HSE06@PBE run on MoSeTe, two-dimensional crystal, in-plane uniaxial ε = +2.4%, ⊥ shortest lattice translation, other dimensions kept constant finished: calculated smallest direct gap = 1.486 eV
non-SCC DFTB (tight binding) run on wurtzite boron nitride, +1.12% shear deformation between [1-100] and [11-20] finished: elastic strain energy = 0.773 meV/atom, τ = 3.470 GPa
PET-OMat-S (machine-learned potential) run on cubic Cr3CuN in Pm-3m finished: Hill-averaged shear modulus GH = 88.80 GPa, VRH-averaged elastic modulus E = 230.9 GPa, maximum zone-centre phonon frequency ω_max of the modelled cell = 712.4 cm-1, νH = 0.300, vL (polycrystal) = 6.586 km s⁻¹, aggregate shear-wave velocity VS = 3.520 km s⁻¹
MACE-MPA-0 (machine-learned potential) run on rhombohedral AuFe in R-3m finished: formation energy from the elements = 0.26 eV atom⁻¹
AM05 run on hexagonal N2WZr in P-6, ε_biax = -0.5% in the (10-10) plane finished: mean atomic volume = 11.5 Å3/atom
GGA-PBEsol run on tetragonal lanthanum scandate (LaScO3) in I4/mcm, at a pressure of 5 GPa finished: volume change = -2.791 %
GGA-PBEsol run on tetragonal Cu2H2Pd in I4/mmm finished: mean atomic volume = 8.6 Å3/atom
mBJ run on tetragonal hafnium oxide (HfO2) in P42/nmc finished: calculated smallest direct gap = 6.469 eV [experiment: HfO2 (monoclinic, P21/c): smallest direct gap = 5.61 eV (powder, 300 K, diffuse reflectance)]
rVV10 run on orthorhombic B2InP3 in Fmm2 finished: N(E) within ~0.2 eV of EF = 0.074 states/eV per atom
LDA run on zincblende niobium nitride finished: mean atomic volume = 13.0 Å3/atom [experiment: NbN (Fm-3m): volume = 10.52 Å³/atom (diffraction)]
r²SCAN run on TiTaVSi6 in P2, +3% uniaxial strain along [010] finished: N(E) within ~0.2 eV of EF = 0.307 states/eV per atom, elastic strain energy = 15.55 meV/atom, σ (uniaxial, tension positive) = 12.09 GPa
LDA run on α-tin monoxide, ε_biax = -1.6% in the (001) plane finished: N(E) within ~0.2 eV of EF = 0.054 states/eV per atom
r²SCAN run on ilmenite FeO3Ti, ε_biax = +2.4% in the (0001) plane finished: magnetic moment per atom = 0.80 Bohr magnetons per atom
GGA-PBEsol run on tetragonal lanthanum copper oxyselenide (LaCuOSe) in P4/nmm, -1% [100] uniaxial strain finished: static εr = 19.8
MS2 run on cubic cesium cadmium chloride finished: mean atomic volume = 29.2 Å3/atom [experiment: volume = 28.12 Å³/atom (diffraction)]
AM05 run on monoclinic CoIrNi2Si8 in Cm (remark: doubtful: it includes the strain energy of another functional's geometry) finished: formation energy from the elements = -0.55 eV atom⁻¹
GGA-PBE run on ferroelectric lithium niobate, at a pressure of 6 GPa finished: calculated Eg = 3.40 eV [experiment: LiNbO3 (trigonal, R3c) at ambient pressure: band gap = 4.2 eV (single crystal)]
GGA-PBEsol run on tetragonal S4TiZr in P-4m2 finished: calculated Eg = 0.19 eV
GGA-PBE run on alpha-cristobalite silica finished: static εr = 4.0 [experiment: static permittivity = 3.81 (cristobalite, ceramic, microwave frequency)]
rev-vdW-DF2 run on hexagonal MoO4W in P-6m2 finished: average electron effective mass = 0.65 m₀
LDA run on monoclinic Ge5N8Si in Pm, ε_biax = +0.5% in the (001) plane finished: cell length a = 7.985 Å, b lattice parameter = 3.059 Å, lattice parameter c = 7.945 Å, theoretical density = 4.979 g/cm³, mean distance to the closest neighbouring atom = 1.804 Å, minimum first-shell distance around N = 1.731 Å
GGA-PBE run on orthorhombic Co2Ni2Si5Ti3 in Pmm2, ε_biax = +1% in the (001) plane finished: calculated Eg = 0.00 eV
GGA-PBE run on GeSe, sheet, +3% biaxial strain in its plane finished: electron affinity = 3.61 eV
GGA-PBE run on SSeSn2, two-dimensional crystal finished: electron affinity = 3.29 eV
GGA-PBEsol run on Hf2VN3 in P21/m, spins alternating (010) planes finished: magnetic moment per atom = 0.00 Bohr magnetons per atom
GGA-PBEsol run on trigonal MgS4Zn3 in P3m1, ε_biax = +0.75% in the (0001) plane finished: calculated Eg = 2.19 eV [experiment: Zn0.75Mg0.25S (alloy, P63mc): band gap = 3.95 eV (film, 300 K, optical transmission)]
GGA-PBE run on monoclinic WO3 in P21/c, +1.6% uniaxial strain along [001] (remark: doubtful: the cells may differ in a second way, such as a distortion that only some of them made, so their differences needn't come from the stated change) finished: cell length a = 7.628 Å, b lattice parameter = 7.574 Å, theoretical density = 6.667 g/cm³, mean distance to the closest neighbouring atom = 1.810 Å, minimum first-shell distance around O = 1.772 Å, maximum distance from O to its first-shell neighbors = 1.978 Å [experiment: WO3 (monoclinic, P21/c): a = 7.297, b = 7.528, c = 7.68 Å (powder, P21/n setting, XRD Rietveld refinement, on the paper's own axes); unstrained WO3 (monoclinic, P21/c): density = 7.2 g/cm³]
GGA-PBEsol run on SrCaMn2O6 in P4/mmm (remark: not the ground state) finished: formation energy from the elements = -2.34 eV atom⁻¹
r2SCAN+rVV10 run on wurtzite boron arsenide in P63mc finished: mean atomic volume = 13.6 Å3/atom [experiment: BAs (F-43m): volume = 13.63 Å³/atom (diffraction)]
PBE+U run on trigonal Ba5Ni2O15V3 in P-3m1 finished: magnetic moment per atom = 0.12 Bohr magnetons per atom
r²SCAN run on monoclinic titanium orthosilicate (TiSiO4) in P2, +0.75% [010] uniaxial strain finished: cell length a = 5.754 Å, b lattice parameter = 5.297 Å, lattice parameter c = 9.158 Å, theoretical density = 2.498 g/cm³, mean distance to the closest neighbouring atom = 1.672 Å, minimum first-shell distance around Ti = 1.803 Å
r²SCAN run on TaN in P63/mmc (remark: doubtful) finished: average vF = 5.180 10⁵ m/s